Al₅SiTe₄ (No. 87) by PET-OMat-S (machine-learned potential) (remark: without LO-TO splitting) → highest phonon wavenumber at q = 0 (without LO–TO splitting) 334 cm⁻¹
Sr2ZnGeN (P21/m) by PBEsol (remark: without LO-TO splitting) → highest phonon wavenumber at q = 0 (without LO–TO splitting) 567 cm⁻¹
Ta2IrO6 (P-3m1) by PBEsol (remark: without LO-TO splitting) → highest phonon wavenumber at q = 0 (without LO–TO splitting) 688 cm⁻¹
Ru₃Te₂ (No. 155) by PET-OMat-S (machine-learned potential) (remark: without LO-TO splitting) → highest phonon wavenumber at q = 0 (without LO–TO splitting) 202 cm⁻¹
Nb₂TiGeC₄ (No. 156) by PBEsol (remark: without LO-TO splitting) → highest phonon wavenumber at q = 0 (without LO–TO splitting) 638 cm⁻¹
Ta₄RuFe₃ (No. 123) by PBEsol (remark: without LO-TO splitting) → highest phonon wavenumber at q = 0 (without LO–TO splitting) 220 cm⁻¹
CaMnF₆ (No. 149) by PET-OMat-S+D3(BJ) (machine-learned potential) (remark: without LO-TO splitting) → highest phonon wavenumber at q = 0 (without LO–TO splitting) 584 cm⁻¹
Ca₂RuPdZn (No. 44) by PET-OMat-S (machine-learned potential) (remark: without LO-TO splitting) → highest phonon wavenumber at q = 0 (without LO–TO splitting) 230 cm⁻¹
Ca2Ni3CuSnSi (P3m1) by PBEsol (remark: without LO-TO splitting) → highest phonon wavenumber at q = 0 (without LO–TO splitting) 297 cm⁻¹
Na₂Bi₂O₂SSe (No. 99) by rev-vdW-DF2 (remark: without LO-TO splitting) → highest phonon wavenumber at q = 0 (without LO–TO splitting) 429 cm⁻¹
AgReO₄ (No. 110) by r2SCAN+D3(BJ) (remark: without LO-TO splitting) → highest phonon wavenumber at q = 0 (without LO–TO splitting) 984 cm⁻¹; vs lab value: AgReO4 (I41/a): highest zone-centre phonon 943 cm⁻¹ (powder, Raman)
AgTl₅ (No. 140) by PBEsol (remark: without LO-TO splitting) → highest phonon wavenumber at q = 0 (without LO–TO splitting) 100 cm⁻¹
Si₃As₄ (No. 215), uniaxially strained by -3% along [111] by PBEsol (remark: without LO-TO splitting) → highest phonon wavenumber at q = 0 (without LO–TO splitting) 430 cm⁻¹
Bi₄SnSe₄ (No. 12) by PET-OMat-S (machine-learned potential) (remark: without LO-TO splitting) → highest phonon wavenumber at q = 0 (without LO–TO splitting) 153 cm⁻¹
CdZn3Se2Te2 (Pmm2) by r2SCAN (remark: without LO-TO splitting) → highest phonon wavenumber at q = 0 (without LO–TO splitting) 208 cm⁻¹
VFe2Al (Fm-3m), -0.5% biaxial strain in the (001) plane by LDA (remark: without LO-TO splitting) → highest phonon wavenumber at q = 0 (without LO–TO splitting) 401 cm⁻¹
GeBi2Se4 (R-3m) by PET-OMat-S (machine-learned potential) (remark: without LO-TO splitting) → highest phonon wavenumber at q = 0 (without LO–TO splitting) 222 cm⁻¹
Mn₂Sn (No. 189) by MACE-MPA-0 (machine-learned potential) (remark: without LO-TO splitting) → highest phonon wavenumber at q = 0 (without LO–TO splitting) 216 cm⁻¹
Y₃ScGeBiSe₂ (No. 6) by HSE06 (remark: without LO-TO splitting) → highest phonon wavenumber at q = 0 (without LO–TO splitting) 228 cm⁻¹
HgMgS2 (R3m) by PBEsol (remark: without LO-TO splitting) → highest phonon wavenumber at q = 0 (without LO–TO splitting) 329 cm⁻¹
LiCd₂GaTe₄ (No. 121) by PBEsol (remark: without LO-TO splitting) → highest phonon wavenumber at q = 0 (without LO–TO splitting) 310 cm⁻¹
Hf2FeCo2 (Immm) by SevenNet-l3i5 (machine-learned potential) (remark: without LO-TO splitting) → highest phonon wavenumber at q = 0 (without LO–TO splitting) 271 cm⁻¹
Zr₄N₂O₅ (No. 108), -2% (110) biaxial strain by r2SCAN (remark: without LO-TO splitting) → highest phonon wavenumber at q = 0 (without LO–TO splitting) 794 cm⁻¹
Hf3Al5 (Pmmm) by SevenNet-l3i5 (machine-learned potential) (remark: without LO-TO splitting) → highest phonon wavenumber at q = 0 (without LO–TO splitting) 316 cm⁻¹